First-principles data

r2SCAN predicts that In5GaSb6 (space group C222) (+2% biaxial strain in the (010) plane) has a volume of 34.8 Å³ per atom. In the lab, unstrained Cr5 Rb1 S8 (C2/m) shows a volume of 18.40 Å³/atom (diffraction). PBEsol predicts that Cr5 Rb1 S8 (space group C2/m, no. 12) (+0.5% biaxial strain parallel to (001)) has a volume of 18.2 Å³ per atom. PET-OMat-S (machine-learned potential) gives Fe1 Ga1 Pt2 (space group I4/mmm, no. 139) a volume of 14.5 Å³ per atom. optPBE-vdW predicts that LaNiO2 (space group P4/mmm) (+1.6% uniaxial strain along [001]) (remark: doubtful) has a volume of 13.5 Å³ per atom. PBEsol gives Ge5 In2 Sn3 Sr4 Zn6 (space group Fmm2, no. 42) (+1.5% biaxial strain parallel to (001)) a volume of 23.0 Å³ per atom. PET-OMAD-S (machine-learned potential) predicts that Hg2 S5 Zn3 (space group R3m, no. 160) (uniaxial [11̄00] strain of -1%) has a volume of 21.4 Å³ per atom. In experiments on Pd (Fm-3m), the volume is 14.75 Å³/atom (diffraction). PBEsol gives Pd (space group Fm-3m) a volume of 14.5 Å³ per atom. r2SCAN predicts that Ag1 Au1 In2 Pd2 (space group P3m1, no. 156) (+1% biaxial strain parallel to (0001)) has a volume of 17.7 Å³ per atom. r2SCAN predicts that Cu1 Pt1 Sc1 Tl1 (space group F4̄3m, no. 216) has a volume of 17.4 Å³ per atom. r²SCAN+D3(BJ) gives Cl3 Si1 (space group R3̄, no. 148) (-0.8% biaxial strain parallel to (0001)) a volume of 27.9 Å³ per atom. r2SCAN gives Na2 Se3 Si1 (space group Cmc2₁, no. 36) (+1% biaxial strain parallel to (001)) a volume of 28.1 Å³ per atom. SOGGA gives Cu2CdGeS2Te2 (space group Fmm2) (+1.5% uniaxial strain along [001]) a volume of 23.2 Å³ per atom. Experimentally, Hf1 Pb1 S3 (Pnma) has a volume of 23.40 Å³/atom (diffraction). PET-OMat-S (machine-learned potential) gives Hf1 Pb1 S3 (space group R3c, no. 161) a volume of 24.3 Å³ per atom. Experimentally, unstrained K3 Ni1 O2 (P41212) has a volume of 21.34 Å³/atom (diffraction). PET-OMat-S (machine-learned potential) gives K3 Ni1 O2 (space group P4₂/mnm, no. 136) (-1% biaxial strain parallel to (110)) a volume of 21.6 Å³ per atom. HSE06+D3 gives Pt2 Se6 Zr1 (space group C2/m, no. 12) (+1.2% biaxial strain parallel to (001)) a volume of 23.1 Å³ per atom. rVV10 gives Pt2 S6 Ta1 (space group C2/m, no. 12) a volume of 20.7 Å³ per atom. r2SCAN predicts that Fe1 Ga1 Mn1 W1 (space group P4̄3m, no. 215) has a volume of 12.5 Å³ per atom. PBEsol predicts that Fe5 Ni6 Pt1 (space group Cmmm, no. 65) has a volume of 11.2 Å³ per atom. When Ni3 Sn1 (P63/mmc) at ambient pressure is measured, the volume is 12.89 Å³/atom (diffraction). PET-OMat-S (machine-learned potential) gives Ni3 Sn1 (space group P6₃/mmc, no. 194) (P = 8 GPa) a volume of 12.3 Å³ per atom. r2SCAN predicts that Al4 As4 In1 Sb1 (space group I4̄m2, no. 119) (P = 4 GPa) has a volume of 23.9 Å³ per atom. PBEsol predicts that As1 Nb1 P1 (space group P2/c, no. 13) has a volume of 16.7 Å³ per atom. r²SCAN+D3(BJ) gives Bi4S3Te3 (space group Cm) (+1.5% biaxial strain in the (0001) plane) a volume of 30.6 Å³ per atom. EAM (force field) gives Co4 Cu1 Ti1 (space group F4̄3m, no. 216) a volume of 12.6 Å³ per atom. HSE06 predicts that Pd6HfGe4 (space group P-6m2) has a volume of 15.8 Å³ per atom. LDA gives Cu1 Ni1 Si2 Zr1 (space group I4̄m2, no. 119) a volume of 13.4 Å³ per atom. r2SCAN predicts that Mn2 Sc2 Ta1 (space group Cmmm, no. 65) has a volume of 18.7 Å³ per atom. PBEsol predicts that In4 Ir1 Zr5 (space group P4/mmm, no. 123) has a volume of 20.4 Å³ per atom. PBEsol predicts that As2 Co1 O6 (space group P3̄1m, no. 162) has a volume of 9.9 Å³ per atom. SevenNet-0 (machine-learned potential) predicts that Pb2MgSnS4 (space group Pmm2) has a volume of 24.4 Å³ per atom. HSE06 predicts that Ba2Pd2SeS3 (space group Ima2) has a volume of 26.7 Å³ per atom. EAM (force field) gives Co1 Pd3 Pt2 (space group R32, no. 155) a volume of 14.2 Å³ per atom. Experiment gives TaSi2 (P6422) a volume of 14.47 Å³/atom (diffraction). AM05 predicts that C40 tantalum disilicide (space group P6₄22, no. 181) has a volume of 14.2 Å³ per atom.